Computed values

When a sheet of Ca2CuO2Br2 is calculated with GGA-PBE, the near-Fermi-level density of states (DOS, window half-width ≈ 0.2 eV) is 0.125 states/eV per atom.
When the tantalum niobium nitride Ta5NbN6 (P-6, hexagonal) is calculated with GGA-PBE, the lattice parameter a is 5.229 Å, the lattice parameter c is 5.844 Å, the ρ is 12.98 g/cm3 and the average distance from each atom to its closest neighbor is 2.092 Å.
When the molybdenum chromium nitride Mo3CrN4 (C2/m, monoclinic) (under uniaxial strain of +1.5% in the [0001] direction) is calculated with GGA-PBEsol, the mean atomic volume is 9 A^3/atom.
As measured, W0.5Mo0.5Se2 (monolayer, P63/mmc) has an optical gap of 1.63 eV (monolayer, 12 K, photoluminescence). We ran HSE06+D3(BJ)-ATM on ordered W0.5Mo0.5Se2 (Pmmn, orthorhombic) and found that its computed band gap is 1.3 eV.
We ran PBE+D3(BJ) on Cd2PI (R3m, rhombohedral) (ε_biax = -0.75% in the (0001) plane) and found that its mean atomic volume is 31 A^3/atom.
We ran r²SCAN+rVV10 on ThFe2 intermetallic (Fd-3m, cubic) (at 12 gigapascals) and found that its near-Fermi-level density of states (DOS, window half-width ≈ 0.2 eV) is 1.026 states/eV per atom, its near-E_F spin polarization is -49.99 % and its maximum spin magnetic moment on a single atom is 2.244 Bohr magnetons.
We ran GGA-PBE on PtPdAu6 intermetallic (P4/mmm, tetragonal) (+2.4% biaxial strain parallel to (001), zero out-of-plane strain) and found that its average distance from each atom to its closest neighbor is 2.932 Å, its minimum first-shell coordination distance d_min of Pt is 2.932 Å and its maximum first-shell bond length around platinum is 2.978 Å.
We ran r2SCAN meta-GGA on BaSrHfSnO6 (I-4, tetragonal) and found that its lattice parameter a is 5.798 Å, its lattice parameter c is 8.267 Å, its ρ is 7.388 g/cm3 and its average distance from each atom to its closest neighbor is 2.200 Å.